DFT results

[r²SCAN+rVV10] CsNiI3 (space group P63/mmc): heat of formation = -0.92 eV/atom
[r²SCAN with independent particles and HSE06's gap, where absorption reaches 1 per μm] TlBiSe2 (space group No. 166), gap: HSE06, wavelength: 589, thickness: 500: photon energy at which the absorption coefficient reaches 1 μm⁻¹ = 1.11 eV
[HSE06] SnGeTe2 (space group No. 8): computed electronic band gap = 0.68 eV
[r²SCAN] AgCu5S4 (space group No. 81): atomic volume = 16.1 Å³/atom
[r²SCAN] NaGaTi2O2 (space group No. 187): ρ_calc = 4.89 g/cc, E_coh per atom = 5.09 eV/atom, N(EF) = 0.41 per eV per atom
[r²SCAN+rVV10] Ti4Cd9Ga3 (space group No. 123): ρ_calc = 7.99 g/cc, decomposition energy (negative if stable) = 57 meV atom⁻¹, E_coh per atom = 2.72 eV/atom, N(EF) = 0.51 per eV per atom
[r²SCAN+rVV10] K2ZnBr4 (space group P21): computed electronic band gap = 4.35 eV
[r²SCAN+rVV10] CuAuTe (space group No. 216): ρ_calc = 10.75 g/cc, E_coh per atom = 3.41 eV/atom, N(EF) = 0.432 per eV per atom
[HSE06] CsBe4(BO3)3 (space group No. 62): computed direct gap Eg^dir = 7.25 eV
[r²SCAN+rVV10] ScBC (space group No. 187): computed electronic band gap = 0.00 eV
[r²SCAN] BiAuO2 (space group No. 12): atomic volume = 18.1 Å³/atom
[an independent-particle absorption spectrum (r²SCAN, shifted to HSE06's gap)] TiNb2O7 (space group No. 8): 589 nm birefringence = 0.025, 589 nm refractive index = 2.28, computed energy of the absorption threshold above the fundamental gap = 0.20 eV; vs measured: TiNb2O7 (alloy, C2/m): refractive index = 2.37 (at 589 nm, spectroscopic ellipsometry)
[r²SCAN+rVV10] Mg2Pt3ZnSn3 (space group No. 119): magnetic moment per atom = 0.00 μB per atom
[r²SCAN+rVV10] PtGeTe (space group No. 198): atomic volume = 20.6 Å³/atom
[PBEsol] Hf3ZnC2 (space group P-3m1): ρ(300 K) = 21.9 μΩ cm
[PBEsol, Reuss's bound at 300 K] PaB2 (space group No. 191): BR (300 K, PBEsol) = 197 GPa
[a fit to the RPA's screening (on r²SCAN's bands)] Sr3Ga2N4 (space group No. 52): screening wave vector = 1.32 Å⁻¹
[r²SCAN+rVV10] LuAgTe2 (space group P2/m): atomic volume = 30.1 Å³/atom
[PBE0] Tm3ScTe6 (space group C2/m) (remark: 4f levels left out): computed electronic band gap = 1.45 eV
[r²SCAN] Ba3ZrO5 (space group No. 15): ρ_calc = 5.94 g/cc, E_coh per atom = 6.08 eV/atom
[r²SCAN] NaAlSe2 (space group No. 33): computed electronic band gap = 3.41 eV
[r²SCAN+rVV10] CsCu2Br3 (space group No. 63): heat of formation = -0.93 eV/atom
[r²SCAN+D4] SbI3 (space group No. 194): heat of formation = -0.23 eV/atom; vs measured: SbI3 (BiI3 type, R-3): formation enthalpy = -23 kcal/mol (298 K)
[r²SCAN] Bi2InGaO6 (space group No. 146): magnetic moment per atom = 0.00 μB per atom